PET-OMat-S (machine-learned potential) predicts that Ge1 Pt6 Ta1 [P4/mmm] (at 1.5 GPa) has a volume of 15.7 Å³ per atom.
PET-OMat-S (machine-learned potential) predicts that Cl1 La1 Te1 [P4/nmm] (-2.4% uniaxial strain along [110]) has an energy relative to the unstrained cell of 4.756 meV/atom and a uniaxial stress, positive in tension of -2.267 GPa.
DFT (PBE) gives As3 Ga3 In1 Sb1 [Pmm2] an energy of formation of -0.25 eV per atom.
PBE+U predicts that Cs3CoF5 [P4/mbm] has a largest spin moment on one atom of 2.730 μB.
DFT (PBEsol) gives Ag1 Ge2 Y2 [P4/mbm] (+1% biaxial strain in the (100) plane) (remark: doubtful: the average over energy may be far from the value at the Fermi level itself, and can even change the other way) a density of states within about 0.2 eV of the Fermi level of 0.498 states/eV per atom.
DFT (r2SCAN) predicts that NiY2O4 [I4/mmm] has a density of states within about 0.2 eV of the Fermi level of 0.058 states/eV per atom, a spin polarisation near the Fermi level of -6.22 % and a largest spin moment on one atom of 1.642 μB.
rSCAN gives Co1 Si1 W1 [Amm2] (-0.8% uniaxial strain along [010]) a density of states within about 0.4 eV of the Fermi level of 0.546 states/eV per atom.
PET-OMAD-S (machine-learned potential) gives S8 Sn2 Ti1 Zr1 [C2/m] a lowest optical phonon at the zone centre (negative if imaginary) of 33.22 cm⁻¹.
DFT (LDA) predicts that CdCl2-type NiCl2 [R-3m] (remark: without LO-TO splitting) has a top optical phonon of 284 cm⁻¹.
Experiment gives PbBiO2Cl (Cmcm) a volume of 19.49 Å³/atom (diffraction). PET-MAD-S 1.6 (machine-learned potential) gives perite (PbBiO2Cl) a volume of 19.8 Å³ per atom.
DFT (PBE) gives Ca1 Fe1 O4 Pb2 [Pmmm] a net moment of 0.41 μB per atom.
DFT (PBE) gives Br2 Li4 S2 Sr1 [P4/mmm] a density of 2.621 g/cm³, a mean distance to the nearest neighbour of 2.558 Å, a lattice constant a of 4.457 Å, a lattice constant c of 10.82 Å and a mean distance from the S site to its 4 nearest neighbours of 2.358 Å.
In the lab, Fe (Fm-3m) shows a volume of 11.89 Å³/atom (diffraction). DFT (PBE) gives fcc elemental iron (remark: not the ground state) a volume of 10.5 Å³ per atom.
hybrid DFT (HSE06) predicts that Cd2 Cl3 I3 Tl2 [P-4m2] has a theoretical smallest direct gap of 2.376 eV.
r2SCAN+D3(BJ) gives CdPTe3 [C2/m] a mean electron mass of 0.35 electron masses.
hybrid DFT (HSE06) gives B1 Ga3 N8 Sc4 [Pm] (at 3 GPa) a theoretical smallest direct gap of 3.416 eV.